Computed values

At the PBE level, orthorhombic RuMoN2 [Cmc21, No. 36] (+1% isotropic strain within the (001) plane) shows a longest distance from Mo to its first shell of neighbours of 2.291 Å and a strain normal to the (001) plane of -1.112 %.
At the PBEsol level, monoclinic ordered In0.25Ga0.75As0.5Sb0.5 [Pm, No. 6] (-1% isotropic strain within the (001) plane) shows a volume of 27 Å³ per atom.
According to LDA, trigonal Al6N3P2As [P3m1, No. 156] (lattice fixed to that of Ga6N3P2As) has a density of states within about 0.4 eV of the Fermi level of 0.065 states/eV per atom.
According to revPBE, ScZnTlC2 [P-4m2] (remark: doubtful) has a density of states within about 0.2 eV of the Fermi level of 0.222 states/eV per atom.
According to PBE, orthorhombic NiTiSi3 [Cmmm, No. 65] has a volume of 14 Å³ per atom.
At the RPBE level, orthorhombic CoCrBr4 [Cmmm, No. 65] (at a pressure of 2 GPa) shows a density of states within about 0.2 eV of the Fermi level of 0.657 states/eV per atom, a spin polarisation near the Fermi level of 100 % and a largest spin moment on one atom of 3.539 μB.
At the PBEsol level, tetragonal MoB (+3% isotropic strain within the (100) plane) shows a calculated band gap of 0.0 eV. Experiment gives unstrained MoB (α, I41/amd) a band gap of 0 eV (metallic, no gap).
According to PBEsol, rhombohedral BiTlS2 [R-3m, No. 166] (uniaxial [11-20] strain of -3.6%, laterally clamped) has an energy relative to the unstrained cell of 9.996 meV/atom and a uniaxial stress, positive in tension of -3.439 GPa.
At the PET-OMat-S (machine-learned potential) level, ZrPt2CoSi4 [Pm] shows an energy of formation of -0.5 eV per atom.
According to r²SCAN+rVV10, cubic SnPdSc [F-43m, No. 216] has an energy of formation of -0.9 eV per atom.
At the PBE level, orthorhombic Ta2O5 [Cmmm, No. 65] (-3% axial strain in the [100] direction) shows a volume of 14 Å³ per atom. As measured, unstrained Ta2O5 (Pmmm) has a volume of 12.73 Å³/atom (diffraction).
At the PBEsol level, monoclinic SnTi2Pb3O9 [Pm, No. 6] shows a lattice constant a of 5.715 Å, a lattice constant b of 3.959 Å, a lattice constant c of 8.904 Å, a density of 8.408 g/cm³, a mean distance to the nearest neighbour of 2.032 Å and a β of the conventional cell of 106.1 °.